Calculated properties

r2SCAN predicts that NiMoN<sub>2</sub> (space group R3m) has a ΔE<sub>f</sub> of -0.30 eV/atom.
r2SCAN predicts that Cs3Ga8Bi (space group I-4m2) has a ΔE<sub>f</sub> of -0.16 eV/atom.
r2SCAN gives Cu<sub>3</sub>SnS<sub>4</sub> (space group I-42m) a ΔE<sub>f</sub> of -0.44 eV/atom.
r2SCAN gives LuPd2Au (space group I-4m2) a ΔE<sub>f</sub> of -0.87 eV/atom.
r2SCAN gives Sc<sub>2</sub>RuIr (space group Fm-3m) a ΔE<sub>f</sub> of -0.90 eV/atom.
r2SCAN predicts that Zr<sub>5</sub>Co<sub>3</sub>Ni (space group I4mm) has a ΔE<sub>f</sub> of -0.28 eV/atom.
HSE06 gives Sr<sub>2</sub>AuSb (space group Fm-3m) a ΔE<sub>f</sub> of -0.98 eV/atom.
r2SCAN gives Zn2SnSiSb4 (space group I-4) a ΔE<sub>f</sub> of -0.06 eV/atom.
r2SCAN gives PbHg<sub>2</sub>F<sub>6</sub> (space group I4/mmm) a ΔE<sub>f</sub> of -1.93 eV/atom.
r2SCAN gives LaAu<sub>2</sub>Ge<sub>2</sub> (space group I4/mmm) a ΔE<sub>f</sub> of -0.64 eV/atom.
PBEsol gives WSi (space group P2<sub>1</sub>3) a ΔE<sub>f</sub> of -0.27 eV/atom.
r2SCAN predicts that NaAgI<sub>2</sub> (space group P3m1) has a ΔE<sub>f</sub> of -0.86 eV/atom.
r2SCAN+D4 predicts that NbCO<sub>4</sub> (space group Cmmm) has a ΔE<sub>f</sub> of -2.15 eV/atom.
r2SCAN predicts that Sn2GeS4 (space group Cc) has a ΔE<sub>f</sub> of -0.41 eV/atom.
r2SCAN gives RbBa3Bi4O12 (space group R32) a ΔE<sub>f</sub> of -1.82 eV/atom.
HSE06 predicts that CaCdSn2O6 (space group R3) has a ΔE<sub>f</sub> of -1.82 eV/atom.
r2SCAN gives RaRh<sub>2</sub>Ge<sub>2</sub> (space group I4/mmm) a ΔE<sub>f</sub> of -0.75 eV/atom.
r2SCAN+rVV10 gives RbZrSF3 (space group Pmma) a ΔE<sub>f</sub> of -3.16 eV/atom.
r2SCAN predicts that KAgBi<sub>2</sub>S<sub>4</sub> (space group Cmc2<sub>1</sub>) has a ΔE<sub>f</sub> of -0.61 eV/atom.
r2SCAN gives In<sub>2</sub>SnP<sub>2</sub> (space group R3m) a ΔE<sub>f</sub> of -0.24 eV/atom.
r2SCAN gives Cu<sub>2</sub>Zr<sub>2</sub>Te<sub>5</sub> (space group P-3m1) (no spin) a ΔE<sub>f</sub> of -0.72 eV/atom.
HSE06 gives zinc blende CdS a ΔE<sub>f</sub> of -0.77 eV/atom. Experiment gives it a formation enthalpy of -147.6 kJ/mol (powder, 298 K, oxide melt drop solution calorimetry).
r2SCAN+rVV10 predicts that NaTiO(PO<sub>4</sub>) (space group Cc) has a ΔE<sub>f</sub> of -2.85 eV/atom.
r2SCAN+rVV10 predicts that NaAlB2O5 (space group P1) has a ΔE<sub>f</sub> of -2.72 eV/atom.
r2SCAN+rVV10 predicts that TlBSe3 (space group Cc) has a ΔE<sub>f</sub> of -0.29 eV/atom.
r2SCAN gives Cs2Y2W3O13 (space group P63/mmc) a ΔE<sub>f</sub> of -2.68 eV/atom.
PBE gives Y3CH2Cl2 (space group P3m1) a ΔE<sub>f</sub> of -1.21 eV/atom.
r2SCAN+rVV10 predicts that NaGeI<sub>3</sub> (space group R3c) has a ΔE<sub>f</sub> of -0.73 eV/atom.
r2SCAN+rVV10 predicts that Cd<sub>2</sub>ZnTe<sub>3</sub> (space group Cc) has a ΔE<sub>f</sub> of -0.52 eV/atom.
r2SCAN gives LuScS<sub>2</sub> (space group P-3m1) a ΔE<sub>f</sub> of -2.02 eV/atom.
r2SCAN+rVV10 predicts that LiMg<sub>2</sub>In<sub>2</sub> (space group R-3m) has a ΔE<sub>f</sub> of -0.14 eV/atom.
r2SCAN gives YNiBC (space group P4/nmm) a ΔE<sub>f</sub> of -0.60 eV/atom.